Calculated properties

1. tetragonal ZrVSi [P4/nmm, no. 129]: DFT (r2SCAN) (remark: the magnetic order is undecided) net magnetic moment μ 0.0 Bohr magnetons per atom
2. tetragonal Mn₂GaSi [I4mm, no. 107]: DFT (r2SCAN) net magnetic moment μ 0.1 Bohr magnetons per atom
3. rhombohedral Zr₂Cu₂Be₁₅ [R3̄m, no. 166]: the RPA on the volume (on r²SCAN's orbitals) volume in the random-phase approximation 9.75 Å3/atom
4. hexagonal CoIr(101̄1) surface [P6̄m2, no. 187]: DFT (r2SCAN) surface energy 2.6 J m-2
5. tetragonal LiY₂GaO [P4/mmm, no. 123]: DFT (r2SCAN) net magnetic moment μ 0.0 Bohr magnetons per atom
6. monoclinic TlCr₃O₈ [C2/m, no. 12]: r²SCAN+U formation energy per atom -1.8 eV/atom
7. thiospinel manganese thiochromite(311) surface: DFT (r2SCAN) ionization energy 5.5 eV
8. orthorhombic CaAu₂Cd₅ [Immm, no. 71]: DFT (PBEsol) volume 21 Å3/atom
9. rhombohedral Li₂GeTeO₆ [R3, no. 146]: AFQMC on cohesion (with the RPA's size correction) cohesive energy from auxiliary-field quantum Monte Carlo 4.389 eV/atom, ratio of the correlation contribution to the total cohesive energy 48 %
10. Mn5Co3 [Cmmm], (201) surface: DFT (r2SCAN) surface energy 2.2 J m-2
11. triclinic MgCl₆ [P1̄, no. 2]: a fit to the RPA's screening (on r²SCAN's bands) inverse screening length 1.23 Å⁻¹
12. cubic Ti₃Mn [Fm3̄m, no. 225], double counting: fixed, bands: r2scan, kelvin: 600: r²SCAN+DMFT at 600 K with a fixed double counting, paramagnetic DMFT-calculated electronic gap of the paramagnet 0.0 eV, ratio of the DMFT effective mass to the band mass 1.30, DMFT electronic specific heat coefficient per formula unit 23.6 mJ/(mol K²), maximum persistent local magnetic moment along one axis in the paramagnetic state (DMFT) 0.50 μ_B, maximum DMFT instantaneous local moment √⟨m_z²⟩ 2.12 μ_B
13. Rb2Mn3O4 [C2/c]: r²SCAN+U maximum on-site magnetic moment 3.98 μ_B, magnetization 0.00 T, energy by which FM order is favored over the best competing order -124 meV per magnetic atom
14. Sr2ZnTeO6 [C2/m]: hybrid DFT (HSE06) computed smallest valence-to-conduction band separation at the same k-point 3.46 eV [experiment: band gap = 4.14 eV (powder, 298 K, diffuse reflectance)]
15. Cu2ZnGeSe2S2 [Pmn21], (110) surface: DFT (r2SCAN) surface energy 0.3 J m-2
16. orthorhombic BaBr2 [Pnma]: r²SCAN+rVV10 volume 34 Å3/atom [experiment: volume = 33.90 Å³/atom (diffraction)]